DFT results

SrCuScTe3 (Cmcm) / r2SCAN+rVV10 / volume 27.5 Å³ per atom
GaGeSbTe$_{4}$ (#82) / r2SCAN+rVV10 / volume 31.5 Å³ per atom
Nb$_{4}$PdSn$_{2}$Si (#140) / r²SCAN / volume 17.8 Å³ per atom
YbGaAl (#164) / r²SCAN / volume 20.6 Å³ per atom
LiScCuZn (#216) / GGA-PBE / volume 16.2 Å³ per atom
TlPb$_{2}$Nb$_{3}$O$_{10}$ (#12) / r²SCAN / volume 14.3 Å³ per atom
KSbS2 (C2/c) / GGA-PBE / volume 31.2 Å³ per atom
LiAlB$_{2}$O$_{5}$ (#15) / r²SCAN / volume 11.2 Å³ per atom
LiZnAl$_{6}$ (#225) / GGA-PBEsol / volume 15.9 Å³ per atom
ZrI$_{3}$ (zirconium(III) iodide) (#193) / r2SCAN+rVV10 / volume 37.8 Å³ per atom; vs measured: volume 37.78 Å³/atom (diffraction)
Tc$_{2}$Al$_{2}$Ge (#156) / r²SCAN / volume 16.1 Å³ per atom
SrPd$_{2}$Ag$_{4}$ (#139) / r²SCAN / volume 19.3 Å³ per atom
CsLiHgS$_{2}$ (#156) / r2SCAN+rVV10 / volume 25.9 Å³ per atom
CsCuCdS$_{2}$ (#156) / r2SCAN+rVV10 / volume 24.4 Å³ per atom
Lu$_{7}$Ru$_{2}$Te$_{2}$ (#44) / r2SCAN+rVV10 / volume 24.4 Å³ per atom
Na$_{2}$MgF$_{4}$ (#61) / r2SCAN+rVV10 / volume 12.0 Å³ per atom
Ir$_{2}$P (diiridium phosphide) (#225) / r²SCAN / volume 14.2 Å³ per atom; vs measured: volume 14.19 Å³/atom (diffraction)
LiGdCl$_{4}$ (#88) / r2SCAN+rVV10 / volume 22.6 Å³ per atom; vs measured: volume 22.91 Å³/atom (diffraction)
AgHgTeBr (#55) / r2SCAN+rVV10 / volume 30.4 Å³ per atom
ScTeCl (#59) / r2SCAN+rVV10 / volume 28.6 Å³ per atom
Na3ScGe2O7 (Pnma) / r²SCAN / volume 13.3 Å³ per atom
TlRaLaBr$_{6}$ (#174) / r2SCAN+rVV10 / volume 32.0 Å³ per atom
In$_{2}$Nb$_{3}$Br$_{9}$ (#12) / r2SCAN+rVV10 / volume 28.5 Å³ per atom
Zr$_{3}$I$_{4}$Br$_{2}$ (#8) / vdW-DF-cx / volume 28.3 Å³ per atom